How well do first-principles methods describe Li3LaBi2 (P-3m1)?

Lattice constant a
- calculated, PBEsol: 4.687 Å
- calculated, HSE06: 4.712 Å
- measured: 4.701 Å (200 K, diffraction)

Lattice constant c
- calculated, PBEsol: 7.466 Å
- calculated, HSE06: 7.565 Å
- measured: 7.543 Å (200 K, diffraction)

Volume
- calculated, HSE06+D3: 22.34 Å³/atom
- calculated, PBE+D3(BJ): 23.37 Å³/atom
- calculated, RPBE: 25.51 Å³/atom
- calculated, LDA: 22.91 Å³/atom
- calculated, PET-OMat-S (machine-learned potential): 24.7 Å³/atom
- calculated, optB88-vdW: 24.72 Å³/atom
- calculated, r2SCAN: 24.59 Å³/atom
- calculated, MS1: 24.04 Å³/atom
- calculated, HSE06: 24.24 Å³/atom
- calculated, PBEsol: 23.67 Å³/atom
- calculated, r2SCAN+D3(BJ)-ATM: 24.08 Å³/atom
- calculated, LC-ωPBE: 23.69 Å³/atom
- calculated, LAK: 25.82 Å³/atom
- calculated, r2SCAN+rVV10: 24.24 Å³/atom
- measured: 24.06 Å³/atom (200 K, diffraction)